DFT results

Calculations on CsCl-type PdIn with SCAN yield an E_f of -0.54 eV per atom. In the lab, it shows a formation enthalpy of -122.8 kJ/mol (powder, 320 K, liquid-tin solution calorimetry).

Calculations on magnesiochromite (MgCr2O4) with revPBE yield an E_f of -2.10 eV per atom. Measurements on it find a formation enthalpy of -1782.7 kJ/mol (298 K).

Calculations on TlPbI3 (Cmcm) with PBE0 yield an E_f of -0.75 eV per atom.

With PBE, we obtain for CaPtO3 (Cmcm) an E_f of -1.58 eV per atom.

With PBE+D3, we obtain for SbSBr (Pnma, orthorhombic) an E_f of -0.48 eV per atom.

With PBE0, we obtain for CsCuS6 (P-1, triclinic) an E_f of -0.39 eV per atom.

Calculations on Cd4As2I3 (Pa-3, cubic) with r2SCAN+rVV10 yield an E_f of -0.45 eV per atom.

With vdW-DF3-opt2, we obtain for gamma-InSe (R3m, rhombohedral) an E_f of -0.48 eV per atom. When it is measured, the formation enthalpy is -118 kJ/mol (at 298 K).

With optB88-vdW, we obtain for hexagonal Laves phase ZrAl2 an E_f of -0.54 eV per atom. Experimentally, it has a formation enthalpy of -168.9 kJ/mol (C14 Laves, MgZn2 type (hP12), 298 K, solution calorimetry in liquid Al).

With r²SCAN, we obtain for α-LaC2 an E_f of -0.32 eV per atom. Experiment gives it a formation enthalpy of -17 kcal/mol (298 K).

With PBE, we obtain for cubic La2O3 (Ia-3, cubic) an E_f of -3.42 eV per atom. Experimentally, La2O3 (hexagonal, P-3m1) has a formation enthalpy of -428.7 kcal/mol, or -3.718 eV/atom (298.15 K).

Calculations on TlHgCl3 (Pnma) with HSE06+D3 (remark: D3 may have made this false) yield an E_f of -0.96 eV per atom.